* KV$_{2}$S$_{2}$O [P4/mmm, No. 123], (001)-plane biaxial strain: +1.6%: DFT (LDA) (remark: doubtful: differences from other cells or methods may come from unequal k-meshes, smearings or other settings) largest atomic spin magnetic moment 1.883 μ_B
* Ni$_{2}$BiSbO$_{8}$ [Imm2, No. 44]: hybrid DFT (HSE06) largest atomic spin magnetic moment 1.059 μ_B
* cesium rubidium nickel bromide (CsRbNiBr$_{5}$) [Imm2, No. 44]: DFT-PBEsol largest atomic spin magnetic moment 0.642 μ_B
* titanium manganese selenide (TiMn$_{2}$Se$_{6}$) [P-3m1, No. 164]: hybrid DFT (HSE06) largest atomic spin magnetic moment 3.720 μ_B
* intermetallic Ru$_{2}$Ir$_{9}$Co [P4/mmm, No. 123], (100)-plane biaxial strain: +0.5%: DFT (r2SCAN) (remark: doubtful) largest atomic spin magnetic moment 1.933 μ_B
* intermetallic UPtGa$_{5}$ [P4/mmm, No. 123]: hybrid DFT (HSE06) (remark: doubtful) largest atomic spin magnetic moment 1.974 μ_B; vs experiment: ordered moment 0.24 μB (for U, neutron diffraction)
* RuAg2Cu3 [P3m1], +2.4% biaxial strain in the (0001) plane: r2SCAN-L (remark: doubtful) largest atomic spin magnetic moment 0.994 μ_B
* barium vanadium oxide (BaVO$_{3}$) [P2$_{1}$/m, No. 11], using the SrVO$_{3}$ cell parameters: B1WC largest atomic spin magnetic moment 0.966 μ_B
* CrAs2 [Pnnm], spins parallel: HSE12s largest atomic spin magnetic moment 3.229 μ_B
* strontium chromium oxide (SrCrO$_{2}$) [P4/mmm, No. 123]: DFT-PBEsol largest atomic spin magnetic moment 2.794 μ_B
* ytterbium cobalt oxide (YbCo$_{2}$O$_{4}$) [P2/m, No. 10]: hybrid DFT (HSE06) (remark: 4f moments left out) largest atomic spin magnetic moment 1.882 μ_B
* zirconium titanium molybdenum oxide (ZrTiMoO$_{6}$) [Cm, No. 8]: DFT (LDA) largest atomic spin magnetic moment 1.347 μ_B
* perovskite strontium ferrate(IV), collinear up-up-down state: DFT-PBEsol largest atomic spin magnetic moment 2.799 μ_B, energy relative to the FM-initialized state 211.6 meV per Fe atom, average DOS within approximately ±0.4 eV of the Fermi level 0.431 states/eV per atom, electron spin polarization in an energy window around E$_{F}$ -24.05 %; vs experiment: SrFeO3 (perovskite, Pm-3m): ordered moment 2.7 μB (for Fe, 77 K, helical spin structure)
* wolframite-type NiMoO4 [P2/c], spins 120° spiral: DFT-PBEsol largest atomic spin magnetic moment 1.379 μ_B, energy measured from the state obtained with initially parallel spins -47.26 meV per Ni atom; vs experiment: NiMoO4 (C2/m): ordered moment 1.62 μB (for Ni, 1.5 K, neutron powder diffraction)
* MnBAsO [Pmc2$_{1}$, No. 26]: rMS-RPBEl largest atomic spin magnetic moment 3.762 μ_B
* radium molybdenum fluoride (RaMoF$_{6}$) [R-3m, No. 166], (11-20)-plane biaxial strain: +2%: mBEEF largest atomic spin magnetic moment 1.739 μ_B
* V2GeO6 [C2/m], spins ferromagnetic: hybrid DFT (HSE06) largest atomic spin magnetic moment 0.984 μ_B
* cubic cesium manganese trichloride, +3% equibiaxial strain in (001), other strain components zero: DFT (LDA) largest atomic spin magnetic moment 4.469 μ_B
* SmAsO4 [I41/a], -0.8% biaxial strain in the (001) plane: DFT-PBEsol largest atomic spin magnetic moment 4.949 μ_B, energy relative to the unstrained structure 1.261 meV atom⁻¹, avg. in-plane stress (+ = tension) -2.123 GPa
* intermetallic VCu$_{3}$ [Pm-3m, No. 221]: SOGGA largest atomic spin magnetic moment 2.039 μ_B
* cadmium manganese germanide (CdMnGe) [P4/nmm, No. 129], using the CdMnSi cell parameters: hybrid DFT (HSE06) (remark: doubtful) largest atomic spin magnetic moment 4.240 μ_B
* MnSeSN$_{3}$Cl$_{2}$ [P-1, No. 2]: LAK largest atomic spin magnetic moment 2.607 μ_B
* ferric oxychloride [P2/c, No. 13], using the FeOBr cell parameters: B1WC largest atomic spin magnetic moment 4.019 μ_B
* RuInO4 [P21/c]: hybrid DFT (HSE06) largest atomic spin magnetic moment 2.131 μ_B
* MnGe$_{2}$O$_{5}$ [P-1, No. 2], using the HgGe$_{2}$O$_{5}$ cell parameters: DFT (r2SCAN) largest atomic spin magnetic moment 4.566 μ_B
* CsCrTe2 [R3m]: MGGAC largest atomic spin magnetic moment 3.304 μ_B
* C12H14MnN4O14 [P-1]: r2SCAN+rVV10+SOC largest atomic spin magnetic moment 4.252 μ_B, largest single-atom μ$_{orb}$ (magnitude) 0.011 μ_B
* lead nickel tungstate [C2/m, No. 12]: DFT-PBEsol largest atomic spin magnetic moment 1.577 μ_B
* MnNiSe$_{2}$O$_{8}$ [P-3m1, No. 164]: MS2 (remark: not the ground state) largest atomic spin magnetic moment 4.593 μ_B
* Hf$_{2}$VS$_{2}$Se$_{4}$ [Cm, No. 8], (001)-plane biaxial strain: +2%: HSE06+D3(BJ) largest atomic spin magnetic moment 1.242 μ_B
* PuBr3-type neodymium(III) bromide: rev-vdW-DF2 largest atomic spin magnetic moment 2.906 μ_B
* calcium manganese oxide (Ca$_{2}$MnO$_{3}$) [Immm, No. 71]: WC largest atomic spin magnetic moment 4.502 μ_B